Simulation summary

| formula | space group | case | functional | remark | result | measured |
|---|---|---|---|---|---|---|
| Ru2Al3 | - | (001) film, about 7 Å thick | DFT (PBE) | doubtful | density of states within about 0.2 eV of the Fermi level 0.209 states/eV per atom | - |
| NiPdSi2 | P2_1 | - | DFT (PBEsol) | - | density of states within about 0.2 eV of the Fermi level 0.295 states/eV per atom | - |
| MnP-type tungsten monophosphide | - | (001) surface, 9.3 Å thick film | vdW-DF-cx | - | density of states within about 0.2 eV of the Fermi level 0.586 states/eV per atom | - |
| MnAs (manganese monoarsenide) | Pnma | (100) surface, 5.4 Å thick film | DFT (PBE) | - | density of states within about 0.2 eV of the Fermi level 0.663 states/eV per atom; spin polarisation near the Fermi level -5.59 %; largest spin moment on one atom 3.326 μB | - |
| B2 cobalt monoaluminide | - | (110) surface, 10.0 Å thick film | DFT (LDA) | - | density of states within about 0.2 eV of the Fermi level 0.590 states/eV per atom | - |
| VBC | P-6m2 | - | DFT (PBE) | - | density of states within about 0.2 eV of the Fermi level 0.627 states/eV per atom; mean Fermi velocity 4.461 10⁵ m/s | - |
| WTa | Cmmm | (010) surface, 9.2 Å thick film | DFT (PBE) | - | density of states within about 0.2 eV of the Fermi level 0.826 states/eV per atom | - |
| Sn (elemental tin) | - | (001) film, around 9 Å in thickness | DFT (LDA) | - | density of states within about 0.2 eV of the Fermi level 0.538 states/eV per atom | - |
| NiPtCo | P4/nmm | (100) surface, 6.6 Å thick film | DFT (PBEsol) | doubtful | density of states within about 0.2 eV of the Fermi level 1.371 states/eV per atom; spin polarisation near the Fermi level -66.30 %; largest spin moment on one atom 1.938 μB | - |
| NiAl5 | P2/m | - | DFT (PBEsol) | - | density of states within about 0.2 eV of the Fermi level 0.377 states/eV per atom | - |
| CoAl3 | P4/mmm | (110) surface, 9.7 Å film | DFT (LDA) | doubtful | density of states within about 0.2 eV of the Fermi level 0.663 states/eV per atom | - |
| CsCl-type ruthenium monosilicide | Pm-3m | (110) surface, 12.4 Å thick film | DFT (PBE) | - | density of states within about 0.2 eV of the Fermi level 0.279 states/eV per atom | - |
| V2ZrN3 | P-3m1 | (10-10) surface, 5.2 Å thick film | vdW-DF2 | - | density of states within about 0.2 eV of the Fermi level 0.510 states/eV per atom | - |
| NiBe3 | I4/mmm | (100) surface, 9.4 Å thick film | DFT (PBEsol) | - | density of states within about 0.2 eV of the Fermi level 0.296 states/eV per atom | - |
| β-strontium disilicide | - | (110) surface, 4.7 Å thick film | r²SCAN+D4 | - | density of states within about 0.2 eV of the Fermi level 0.360 states/eV per atom | - |
| GaFeMnAs | P2_1 | (001) surface, 14.0 Å thick film | DFT (LDA) | - | density of states within about 0.2 eV of the Fermi level 0.884 states/eV per atom; spin polarisation near the Fermi level -25.57 %; largest spin moment on one atom 2.541 μB | - |
| Pd (palladium) | Fm-3m | (110) surface, 4.2 Å thick film | DFT (PBE) | - | density of states within about 0.2 eV of the Fermi level 2.717 states/eV per atom | - |
| palladosilicide (dipalladium silicide) | - | - | DFT (LDA) | - | density of states within about 0.2 eV of the Fermi level 0.199 states/eV per atom | - |
| Re3Co | P63/mmc | - | DFT (LDA) | - | density of states within about 0.2 eV of the Fermi level 0.875 states/eV per atom | - |
| Sr2CuO4 | - | (001) film, about 12 Å thick (on the ordered crystal's own axes), with Pb for the outermost Sr | DFT (LDA) | doubtful | density of states within about 0.2 eV of the Fermi level 0.330 states/eV per atom | - |
| PdNi4 | R-3m | (10-11) surface, 6.7 Å film | DFT (PBE) | - | density of states within about 0.2 eV of the Fermi level 1.674 states/eV per atom; spin polarisation near the Fermi level -76.54 %; largest spin moment on one atom 0.857 μB | - |
| lithium-intercalated graphite (LiC6) | - | (10-10) surface, 3.7 Å thick film | DFT (PBEsol) | - | density of states within about 0.2 eV of the Fermi level 0.185 states/eV per atom | - |
| Ga2Li3 | R-3m | (0001) surface, 13.8 Å thick film | DFT (PBEsol) | doubtful | density of states within about 0.2 eV of the Fermi level 0.374 states/eV per atom | - |
| RhLi | P-6m2 | (11-20) surface, 6.6 Å thick film | DFT (PBEsol) | doubtful | density of states within about 0.2 eV of the Fermi level 1.135 states/eV per atom | - |
| Nb2Ti3N5 | Immm | (001) surface, 15.2 Å thick film | r²SCAN+rVV10 | - | density of states within about 0.2 eV of the Fermi level 0.468 states/eV per atom | - |
| NiFe | R-3m | (11-20) surface, 7.5 Å film | DFT (PBE) | - | density of states within about 0.2 eV of the Fermi level 1.104 states/eV per atom; spin polarisation near the Fermi level -62.11 %; largest spin moment on one atom 2.967 μB | - |
| Co2La2O3Se2 | I4/mmm | - | DFT (r2SCAN) | not the ground state | density of states within about 0.2 eV of the Fermi level 0.219 states/eV per atom; spin polarisation near the Fermi level -95.91 %; largest spin moment on one atom 2.398 μB | ordered moment 3.53 μB (for Co, neutron powder diffraction) |
| TiSiGe | C2/m | (100) surface, 6.9 Å thick film | DFT (r2SCAN) | - | density of states within about 0.2 eV of the Fermi level 0.463 states/eV per atom | - |
| Mo2WNb | Cmmm | (010) surface, 6.7 Å thick film | DFT (PBE) | - | density of states within about 0.2 eV of the Fermi level 0.986 states/eV per atom | - |
| Pt2Mo-type Ni2V | Immm | - | DFT (r2SCAN) | - | density of states within about 0.2 eV of the Fermi level 0.813 states/eV per atom; mean Fermi velocity 3.651 10⁵ m/s | - |
| B20 GaPt | - | (001) surface, 5.0 Å thick film | DFT (PBEsol) | - | density of states within about 0.2 eV of the Fermi level 0.452 states/eV per atom | - |
| HfSrTe6 | Amm2 | - | DFT (LDA) | - | density of states within about 0.2 eV of the Fermi level 0.368 states/eV per atom | - |